DFT results

According to PBEsol, Li2LaBiS4 (P2/m, #10) has an average high-frequency dielectric constant of 7.819 and a directionally averaged long-wavelength refractive index of 2.796. According to PBEsol+SOC, PtMn (P4/mmm, #123) (under biaxial strain of +2.25% in the (110) plane, other dimensions fixed) has a D(E) averaged from about 0.4 eV below to about 0.4 eV above E_F of 0.561 states/eV per atom, a largest local spin magnetic moment μ_spin of 3.722 μB and a largest single-atom μ_orb (magnitude) of 0.034 μB. As measured, unstrained PtMn (P4/mmm) has an ordered moment of 4.3 μB (powder, for Mn, 295 K, neutron diffraction).